Simulation summary

trigonal HfZrTiN3 (hafnium zirconium titanium nitride) [No. 156] was studied in PET-MAD-S 1.6 (machine-learned potential), where its elastic stiffness c44 equals 177.2 GPa, its Hill-averaged Poisson ratio equals 0.238, its polycrystalline longitudinal elastic wave velocity vl equals 6.761 km s⁻¹, its polycrystalline transverse sound velocity equals 3.964 km s⁻¹ and its Debye characteristic temperature from elastic data equals 585.9 K. Within PET-MAD-S 1.6 (machine-learned potential), trigonal AuInS2 (gold indium sulfide) [No. 156] is found to have a Hill-averaged shear modulus GH of 9.57 GPa, a Young's modulus (Voigt–Reuss–Hill average) of 26.93 GPa, an elastic stiffness c11 of 92.73 GPa, an elastic stiffness c12 of 71.24 GPa, an elastic stiffness c13 of 15.53 GPa and an elastic stiffness c33 of 69.00 GPa. Experimentally, CdAg (Pm-3m) has a volume of 18.46 Å³/atom (diffraction). Within PET-MAD-S 1.6 (machine-learned potential), CdAg [Pm-3m] is found to have an atomic volume of 18.8 Å3/atom. trigonal VSeTe [No. 164] (P-3m1 ordering, 25% unlike pairs) was studied in DFT (LDA), where its calculated bandgap equals 0.00 eV. monoclinic intermetallic W3Ta [No. 10] was studied in DFT (PBE), where its atomic volume equals 16.6 Å3/atom. Within DFT (PBE), a 2D sheet of BiSbTe3 is found to have a me* of 0.10 m_e. Experimentally, unstrained HgI2 (P42/nmc) has a band gap of 2.13 eV (300 K). α-HgI2 [P42/nmc] (-2.4% biaxial strain in the (001) plane) was studied in PBEsol0, where its calculated bandgap equals 2.65 eV. Within MACE-MPA-0 (machine-learned potential), rhombohedral MgZn5O6 (magnesium zinc oxide) [No. 146] ((0001)-plane biaxial strain: +1%) is found to have an atomic volume of 12.5 Å3/atom. Within rSCAN, hexagonal vanadium(III) nitride (VN) [No. 194] ((0001)-plane biaxial strain: -2%) is found to have a density of electronic states g(E) within roughly 0.2 eV on either side of the Fermi level of 0.375 states/eV per atom and a mean Fermi velocity ⟨vF⟩ of 3.013 10⁵ m/s. Within PET-MAD-S 1.6 (machine-learned potential), monoclinic Ga2AlBP4 [No. 6] ((001)-plane biaxial strain: -1.5%) is found to have an atomic volume of 17.6 Å3/atom. trigonal Al3B3N4P2 [No. 156] was studied in rev-vdW-DF2, where its formation energy equals -0.21 eV/atom. Within DFT (r2SCAN), orthorhombic ordered Ba0.5Sr0.5ZrO3 [No. 25] ((001)-plane biaxial strain: -1.5%) is found to have a unit cell dimension a of 4.113 angstrom, a lattice parameter b of 8.224 angstrom, a lattice constant c of 4.229 angstrom, a calculated density of 5.844 g/cm3, a mean nearest-neighbour (NN) spacing of 2.204 angstrom and a d_min(O–first shell) of 2.038 angstrom. Within DFT (PBE), HfWO5 [Cc] (on the lattice of TiWO5) is found to have a calculated bandgap of 2.03 eV. Within DFT (LDA), trigonal ordered Mg0.5Zn0.5O [No. 164] (remark: doubtful: it includes the strain energy of another functional's geometry) is found to have a formation energy of -2.55 eV/atom. Within CHGNet 0.3.0 (machine-learned potential), CoVO4 [Cmmm] (-0.5% biaxial strain in the (010) plane) is found to have a strain energy Es of 1.055 meV atom⁻¹ and a mean biaxial stress (tension positive) of -0.362 GPa. Within DFT (PBE), rhombohedral silver cobaltite (AgCoO2) [No. 166] is found to have a lowest ω_opt(Γ) (< 0 if imaginary) of 83.14 1/cm. orthorhombic Sr2OBr2 [No. 65] was studied in DFT (LDA), where its calculated bandgap equals 3.00 eV. A 2D sheet of In2GaSe2S (uniaxially strained by +0.75% along a shortest lattice vector) was studied in HSE06@PBE, where its conduction band minimum below the vacuum level equals 4.12 eV. Within DFT (PBE), rhombohedral ScCuF4 (scandium copper fluoride) [No. 166] is found to have a formation energy of -2.78 eV/atom. Within DFT (LDA), orthorhombic TaTiSi2 (tantalum titanium silicide) [No. 65] ((010)-plane biaxial strain: -0.8%) is found to have a unit cell dimension a of 3.482 angstrom, a lattice parameter b of 4.481 angstrom, a lattice constant c of 7.385 angstrom, a calculated density of 8.213 g/cm3, a mean nearest-neighbour (NN) spacing of 2.518 angstrom and a d_min(Si–first shell) of 2.497 angstrom. Within DFT (PBE), monoclinic PbCdTe2 (lead cadmium telluride) [No. 12] ((001)-plane biaxial strain: -1.5%) is found to have a longest Cd–X distance (X = first-shell neighbor) of 3.163 angstrom and a relative change in the (001) interplanar spacing of 1.386 %. cubic Cs2CuCoF6 (cesium copper cobalt fluoride) [No. 225] was studied in DFT (PBEsol), where its calculated bandgap equals 0.00 eV. Within Stillinger-Weber (force field), CdHgS2 [P3m1] (on the lattice of CdHgSe2) is found to have a Hill-averaged shear modulus GH of 29.19 GPa, a Young's modulus (Voigt–Reuss–Hill average) of 72.18 GPa, an elastic stiffness c11 of 86.67 GPa, an elastic stiffness c12 of 26.93 GPa, an elastic stiffness c13 of 23.05 GPa and an elastic stiffness c33 of 91.08 GPa. tetragonal intermetallic Mn4AuZn3 [No. 123] (uniaxial strain ε = +1% along [100]) was studied in MACE-MPA-0 (machine-learned potential), where its atomic volume equals 14.6 Å3/atom.